| crystal | space group | case | theory | remark | result | observed |
|---|---|---|---|---|---|---|
| AlB2P2Sb | P3m1 | - | BEEF-vdW | - | bulk elastic modulus 100 GPa | - |
| RhScSe | F-43m | - | optB88-vdW | without LO-TO splitting | maximum zone-center phonon frequency (no LO-TO splitting) 216 1/cm | - |
| WPt2 | Immm | +3% biaxial strain in the (001) plane | PBEsol | without LO-TO splitting | maximum zone-center phonon frequency (no LO-TO splitting) 192 1/cm | - |
| ordered Hg0.25Zn0.75S0.5Se0.5 | Pm | +3% uniaxial strain parallel to [100] | MACE-MPA-0 (machine-learned potential) | - | wavenumber of the lowest-lying optical phonon at the Brillouin zone centre (negative if imaginary) 32.49 1/cm | - |
| ordered Al0.5In0.5N | P-4m2 | - | r2SCAN | - | ε_s 10 | - |
| Pt3NiCa2 | R-3m | - | r2SCAN | - | enthalpy of formation -0.9 eV/atom | - |
| Ca3InO | Pm-3m | - | r2SCAN | - | average volume per atom 23 Å^3/atom | - |
| ordered CdS0.25Te0.75 | Cm | - | PBEsol | - | theoretical direct band gap 0.374 eV | - |
| α-TeO2 | P41212 | +2.4% uniaxial strain along [100], other dimensions held | PBEsol | - | E(ε) − E(0) 1.456 meV/atom; uniaxial stress σ (positive in tension) 1.315 GPa | - |
| Al2CuAsSe2 | I-4m2 | - | HSE06 | - | theoretical E_g 1.9 eV | - |
| Ga2BaSb | P4mm | - | HSE06 | - | bulk elastic modulus 33 GPa | - |
| VTa3Ti2C4 | C2 | - | r2SCAN | - | average volume per atom 12 Å^3/atom | - |
| SiGe2P4 | Fd-3m | - | HSE06 | - | D(E) averaged from about 0.4 eV below to about 0.4 eV above E_F 0.378 states/eV per atom; Γ-point frequency of the computational cell's topmost phonon branch 404.8 1/cm; Ge3P4–Si3P4 mixing energy (Fd-3m endmembers as reference) 57.32 meV/atom | - |
| Cu2ZnICl3 | Cm | - | GFN1-xTB (tight binding) | - | average volume per atom 25 Å^3/atom | - |
| In4N2AsSb | Pmm2 | - | PBEsol | - | theoretical E_g 0.0 eV | - |
| CuNb2CS2 | P3m1 | - | SevenNet-0 (machine-learned potential) | - | average volume per atom 15 Å^3/atom | - |
| InCuNi2 | I4/mmm | - | LDA | - | average volume per atom 12 Å^3/atom | - |
| Pd | R-3m | - | r2SCAN | without LO-TO splitting | maximum zone-center phonon frequency (no LO-TO splitting) 193 1/cm | - |
| TiSe2 | I41/amd | - | PBEsol | - | D(E) averaged from about 0.2 eV below to about 0.2 eV above E_F 0.436 states/eV per atom | - |
| BiSrBaBr | R-3m | - | r2SCAN+D4 | - | ε_s 11 | - |
| ordered AlP0.8As0.2 | R3m | in the unit cell of Ga5P4As | B1WC | - | theoretical direct band gap 3.163 eV | - |
| C2HgN2 | I-42d | - | rVV10 | - | average volume per atom 21 Å^3/atom | volume = 20.90 Å³/atom (diffraction) |
| hcp Ni | - | - | HISS | - | theoretical E_g 0.0 eV | Ni (Fm-3m): band gap = 0 eV (a metal, no gap) |
| LuCuO2 | P63/mmc | - | TM | - | average electron effective mass 0.65 m_0 | - |